Q: What does PBEsol give for NbVO$_{4}$ (Cmmm) (+3% biaxial strain in the (010) plane)?
A: The cell volume per atom is 11 Å3/atom.

Task: estimate the PBE result for HfTiO$_{4}$ (hafnium titanate) (P2$_{1}$/m).
Answer: cell volume per atom 11 Å3/atom

Q: What does PBEsol give for VTaO$_{5}$ (I4mm) (at 10 GPa)?
A: The cell volume per atom is 16 Å3/atom.
Measurements on VTaO5 (Pnma) at ambient pressure find a volume of 16.19 Å³/atom (diffraction).

Q: What does r2SCAN give for InYN$_{2}$ (P$\bar{3}$m1)?
A: The cell volume per atom is 14 Å3/atom.

Q: What does PBE give for Al4P2AsN (Pmm2) (at 1.5 GPa)?
A: The cell volume per atom is 18 Å3/atom.

Q: What does rSCAN give for Au (gold)?
A: The cell volume per atom is 18 Å3/atom.
In experiments on it, the volume is 16.88 Å³/atom (293 K, diffraction).

Task: estimate the PET-MAD-S 1.6 (machine-learned potential) result for Sn$_{3}$Cu$_{2}$Ni$_{6}$Pd (P$\bar{3}$m1) (at 4.5 GPa).
Answer: cell volume per atom 13 Å3/atom

Q: What does PBEsol give for TiTaC$_{2}$ (P4/mmm) (at 10 GPa)?
A: The cell volume per atom is 10 Å3/atom.

Q: What does PET-OMAD-S (machine-learned potential) give for Nb2Cr2CN (P4mm) (-2.25% biaxial strain in the (001) plane)?
A: The cell volume per atom is 11 Å3/atom.

Task: estimate the optB86b-vdW result for NaTl (sodium thallide) (Fd$\bar{3}$m) (+3% biaxial strain in the (110) plane).
Answer: cell volume per atom 28 Å3/atom
When unstrained NaTl (Fd-3m) is measured, the volume is 26.19 Å³/atom (diffraction).

Q: What does PBE give for Ga3As2Sb (P3m1) (-2% biaxial strain in the (0001) plane)?
A: The cell volume per atom is 25 Å3/atom.

Task: estimate the PET-OMat-S (machine-learned potential) result for CsCl-type ZnZr.
Answer: cell volume per atom 19 Å3/atom
Measurements on ZnZr (Pm-3m) find a volume of 18.56 Å³/atom (diffraction).

Q: What does PET-OMAD-S (machine-learned potential) give for spinel trizirconium tetranitride?
A: The cell volume per atom is 13 Å3/atom.
When Zr3N4 (I-43d) is measured, the volume is 10.94 Å³/atom (diffraction).

Task: estimate the LDA result for AuAg2In3 (Amm2) (+2% uniaxial strain along [100]).
Answer: cell volume per atom 19 Å3/atom

Q: What does PBEsol give for InGa2PSb2 (Imm2) (+1.6% uniaxial strain along [100])?
A: The cell volume per atom is 28 Å3/atom.

Q: What does PBE+U give for AgMnF3 (R-3)?
A: The cell volume per atom is 16 Å3/atom.

Q: What does MACE-MPA-0 (machine-learned potential) give for sibirskite (CaHBO$_{3}$) (-1% biaxial strain in the (001) plane)?
A: The cell volume per atom is 11 Å3/atom.
Measurements on unstrained CaHBO3 (P21/c) find a volume of 10.61 Å³/atom (diffraction).

Q: What does MACE-MPA-0 (machine-learned potential) give for TiHfPb$_{2}$O$_{6}$ (P4/mmm) (at 20 GPa)?
A: The cell volume per atom is 12 Å3/atom.

Task: estimate the PBE result for hcp iridium.
Answer: cell volume per atom 15 Å3/atom
In the lab, Ir (Fm-3m) shows a volume of 14.15 Å³/atom (diffraction).

Q: What does PBEsol give for R8 Ge (R-3) (-0.75% biaxial strain in the (11-20) plane)?
A: The cell volume per atom is 20 Å3/atom.
Experimentally, unstrained Ge (Fd-3m) has a volume of 22.63 Å³/atom (diffraction).

Task: estimate the PBEsol result for Zr$_{2}$PbBaO$_{6}$ (I4mm) (+1% uniaxial strain along [100]).
Answer: cell volume per atom 15 Å3/atom

Task: estimate the PBE+D3 result for Ga$_{6}$NSb$_{5}$ (Cm).
Answer: cell volume per atom 26 Å3/atom

Q: What does PBE give for Sn$_{3}$CuAu$_{2}$ (C2/m) (+1% biaxial strain in the (001) plane)?
A: The cell volume per atom is 23 Å3/atom.

Task: estimate the PET-OMat-S (machine-learned potential) result for Co$_{2}$LaGe$_{2}$ (I4/mmm) (at 8 GPa).
Answer: cell volume per atom 16 Å3/atom